DFT results

Within MACE-MPA-0 (machine-learned potential), a (1 1 0)-oriented tetragonal Ti2WRu surface (P4/mmm, No. 123) (6.5 Å thick film) is found to have a surface energy σ of 2.46 J m-2.
Within PET-OMAD-S (machine-learned potential), monoclinic Zr5Sc3Pb8 (Cm, No. 8) is found to have a formation energy of -0.24 eV atom⁻¹.
trigonal TaNb3V2C3 (P3m1, No. 156) was studied in r2SCAN, where its lattice constant a equals 3.058 Å and its c-axis lattice parameter equals 14.45 Å.
A sheet of SnGeSe3 (P21/c) (1 layer) was studied in HISS, where its valence band maximum below the vacuum level equals 6.01 eV.
Ir substituting for Te in paratellurite (tellurium dioxide) (6.25% Ir-doped) was studied in HSE06 (remark: doubtful), where its calculated widest DOS gap near the Fermi level E_F equals 1.467 eV. Experimentally, undoped TeO2 (P41212) has a band gap of 3.58 eV (powder, 295 K, diffuse reflectance).
Within rev-vdW-DF2, Sb substituting for Te (next to 4 Pb and 2 Sn) in orthorhombic PbSnSeTe (Pmm2, No. 25) (sublattice concentration 1/8) is found to have a calculated ε(lowest unoccupied) − ε(highest occupied) of 0.000 eV.
Within PBEsol, the (100) surface of CaMnFeGe2 (I-4m2) (5.8 Å film) is found to have a N(E) within ~0.2 eV of E_F of 0.625 states/eV per atom, a spin polarization P close to the Fermi level of -16.47 % and a maximum site-projected spin moment of 2.816 Bohr magnetons.
Within r2SCAN, monoclinic Al3Ga3NP3As2 (Pm, No. 6) is found to have a ⟨d_NN⟩ for Ga of 2.141 Å and a ⟨d_NN⟩ for Al of 2.249 Å.
a (1 1 0)-oriented tetragonal Pd2AuCu3 surface (P4/mmm, No. 123) (4.3 Å thick film) was studied in r2SCAN, where its average nearest-neighbor distance equals 2.535 Å, its z_max − z_min of the slab's atomic positions equals 2.507 Å and its min. internuclear distance equals 2.521 Å.
a (0 0 1)-oriented orthorhombic SnGe3 surface (Cmcm, No. 63) (H-capped slab of thickness 8.3 Å) was studied in HISS (remark: doubtful: this k-mesh is coarse for a metal), where its conduction band minimum below the vacuum level equals 3.26 eV.
Within WC, Sb substituting for Pt in a sheet of HfSnPtS6 (sublattice concentration 1/4) (remark: doubtful: it includes the strain energy of another functional's geometry) is found to have an energy of substitution of 0.88 eV.
orthorhombic Mg2In5Bi (Pbam, No. 55) was studied in PET-MAD-S 1.6 (machine-learned potential), where its atomic volume equals 25.1 Å³/atom.
A neutral Zr-on-Ba antisite (site 2 of 2) in Ba3Zr2TaO9 (P-3m1) (30-atom cell) was studied in SCAN+rVV10, where its N(E) within ~0.4 eV of E_F equals 0.259 states/eV per atom.
orthorhombic Ti5In (Amm2, No. 38) was studied in r2SCAN, where its atomic volume equals 18.0 Å³/atom.
Within HSE06, the (010) surface of Ru2CuAl3 (Cmmm) (6.2 Å film) (remark: doubtful) is found to have a work function of 4.74 eV.
a (11-20)-oriented hexagonal Y2Ni2Te surface (P-6m2, No. 187) (6.0 Å thick film) was studied in r²SCAN+rVV10, where its surface energy σ equals 1.37 J m-2.